Calculated properties

When Ba2LaTaO6 in R-3 is calculated with vdW-DF2, the volume is 17 Å³/atom.
We ran PET-OMat-S (machine-learned potential) on B3 beryllium selenide and found that its volume is 17 Å³/atom.
When AlAu in No. 8 is calculated with r²SCAN+SOC, the volume is 16 Å³/atom.
We ran r²SCAN+D3(BJ) on ZrSnSe2Te2 in Pm and found that its volume is 30 Å³/atom.
We ran LDA on CsKSSb₂Se₃ in No. 1 ((001) plane strained biaxially by -1.5%) and found that its volume is 32 Å³/atom.
When ZrVRu2 in Fm-3m is calculated with TM, the volume is 15 Å³/atom.
We ran GGA-PBEsol on C₂NZr₆ in No. 162 and found that its volume is 17 Å³/atom.
We ran BEEF-vdW on strontium aluminum niobate (Sr₂AlNbO₆) in No. 87 (under uniaxial strain of +1.2% in the [110] direction) (remark: doubtful) and found that its volume is 12 Å³/atom.
We ran rVV10 on AlAsPTl in No. 9 and found that its volume is 26 Å³/atom.
We ran r²SCAN on Ge₃O₂Se₄ in No. 1 ((010) plane strained biaxially by +2.4%) and found that its volume is 24 Å³/atom.
In experiments on ZnSe (F-43m) at ambient pressure, the volume is 22.76 Å³/atom (diffraction). When zinc-blende ZnSe in F-43m (at 0.5 GPa) is calculated with LDA, the volume is 21 Å³/atom.
When AgCuFr₂OS₃ in No. 8 is calculated with r²SCAN, the volume is 34 Å³/atom.
We ran PET-MAD-S 1.6 (machine-learned potential) on AlGa3TiO8 in Cm and found that its volume is 11 Å³/atom.
When BaCa2SrTaNbO9 in P3m1 is calculated with r²SCAN, the volume is 16 Å³/atom.
When AlAs₂Bi₃In₄ in No. 44 is calculated with SOGGA, the volume is 32 Å³/atom.
We ran MACE-MPA-0 (machine-learned potential) on AlS₄W in No. 65 and found that its volume is 19 Å³/atom.